DFT (LDA) gives YNbO₄ (yttrium niobate) [P4̄m2, No. 115] (P = 1.5 GPa) a lattice parameter a of 3.508 angstrom, a c-axis length of 5.256 angstrom, a density of 6.312 g/cm³, a longest center-to-vertex distance in the O coordination polyhedron of 2.522 angstrom and a dilatation ΔV/V of -0.752 %. In experiments on YNbO4 (C2/c) at ambient pressure, the density is 5.52 g/cm³.

DFT-PBEsol gives In2GaPAs2 [Cm] (-1% uniaxial strain along [001]) a lattice parameter a of 18.16 angstrom, a b lattice parameter of 4.156 angstrom, a c-axis length of 8.232 angstrom, a density of 5.270 g/cm³, an average nearest-neighbour interatomic distance of 2.472 angstrom and a shortest center-to-vertex distance in the As coordination polyhedron of 2.455 angstrom.

DFT-r2SCAN gives D023 zirconium trialuminide [I4/mmm, No. 139] (P = 4 GPa) a lattice parameter a of 3.955 angstrom, a c-axis length of 17.01 angstrom, a density of 4.298 g/cm³, an average nearest-neighbour interatomic distance of 2.798 angstrom, a shortest center-to-vertex distance in the Al coordination polyhedron of 2.796 angstrom and a longest center-to-vertex distance in the Al coordination polyhedron of 2.981 angstrom. When ZrAl3 (tetragonal, I4/mmm) at ambient pressure is measured, the density is 4.1 g/cm³. When ZrAl3 (ZrAl3 type (DO23), I4/mmm) at ambient pressure is measured, a = 4.011, c = 17.32 Å.

DFT-PBEsol gives Rb₂PdI₆ (rubidium hexaiodopalladate) [Fm3̄m, No. 225] (uniaxial [111] strain of -1.5%) a lattice parameter a of 11.02 angstrom, a density of 5.157 g/cm³, an average nearest-neighbour interatomic distance of 2.943 angstrom, a shortest center-to-vertex distance in the Rb coordination polyhedron of 3.867 angstrom, a longest center-to-vertex distance in the Rb coordination polyhedron of 3.922 angstrom and an avg. transverse strain εT of 0.439 %. Measurements on unstrained Rb2PdI6 (Fm-3m) find a = 11.185 Å (experimental value quoted from Schüpp et al.).

DFT-PBE gives TiMo [Cmmm] (+0.5% uniaxial strain along [010]) a lattice parameter a of 3.170 angstrom, a b lattice parameter of 4.690 angstrom, a c-axis length of 4.296 angstrom, a density of 7.479 g/cm³, an average nearest-neighbour interatomic distance of 2.669 angstrom and a shortest center-to-vertex distance in the Ti coordination polyhedron of 2.669 angstrom.

DFT-PBE predicts that a two-dimensional structure of VS₂ (vanadium disulfide) has a lattice parameter a of 3.181 angstrom, an average nearest-neighbour interatomic distance of 2.366 angstrom and a thickness between the outermost atoms of 2.982 angstrom.

DFT-PBEsol predicts that SnSiO₄ [Pc, No. 7] (uniaxial [010] strain of +1%) has a lattice parameter a of 5.228 angstrom, a b lattice parameter of 5.378 angstrom, a c-axis length of 9.079 angstrom, a density of 3.353 g/cm³, an average nearest-neighbour interatomic distance of 1.686 angstrom and a shortest center-to-vertex distance in the Sn coordination polyhedron of 1.939 angstrom.

DFT-PBEsol gives InTl₂GaSe₄ [P2/m, No. 10] (biaxial ε∥ = +1%, (001) plane) a lattice parameter a of 6.881 angstrom, a b lattice parameter of 3.951 angstrom, a c-axis length of 7.432 angstrom, a density of 7.474 g/cm³, an average nearest-neighbour interatomic distance of 2.804 angstrom and a shortest center-to-vertex distance in the In coordination polyhedron of 2.759 angstrom.

PBE+D3(BJ) gives In₃GaSe₃S [P3m1, No. 156] (biaxial ε∥ = +1.6%, (0001) plane) a lattice parameter a of 3.989 angstrom, a c-axis length of 16.11 angstrom, a density of 5.108 g/cm³, an average nearest-neighbour interatomic distance of 2.602 angstrom, a shortest center-to-vertex distance in the S coordination polyhedron of 2.560 angstrom and a longest center-to-vertex distance in the S coordination polyhedron of 2.560 angstrom.

DFT-r2SCAN gives TaNbO₅ [Pmm2, No. 25] a lattice parameter a of 3.833 angstrom, a b lattice parameter of 12.98 angstrom, a c-axis length of 3.920 angstrom, a density of 6.025 g/cm³ and an average nearest-neighbour interatomic distance of 1.879 angstrom.

PBE+D3(BJ) predicts that 1T-NiTe2 [P-3m1] has a lattice parameter a of 3.836 angstrom, a c-axis length of 5.119 angstrom, a density of 7.990 g/cm³, an average nearest-neighbour interatomic distance of 2.575 angstrom, a shortest center-to-vertex distance in the Te coordination polyhedron of 2.575 angstrom and a longest center-to-vertex distance in the Te coordination polyhedron of 2.575 angstrom. Experiment gives NiTe2 (P-3m1) a = 3.85 Å (hP3) and a density of 7.575 g/cm³ (hexagonal, 300 K).

DFT-PBEsol gives orthorhombic barium bromide (P = 4 GPa) a lattice parameter a of 7.761 angstrom, a b lattice parameter of 4.751 angstrom, a c-axis length of 9.576 angstrom, a density of 5.589 g/cm³, an average nearest-neighbour interatomic distance of 3.142 angstrom and a shortest center-to-vertex distance in the Ba coordination polyhedron of 3.081 angstrom. Measurements on BaBr2 (Pnma) find a = 8.276, b = 4.956, c = 9.919 Å (quoted from Brackett et al., on the paper's own axes). Measurements on BaBr2 (orthorhombic, Pnma) at ambient pressure find a density of 4.78 g/cm³.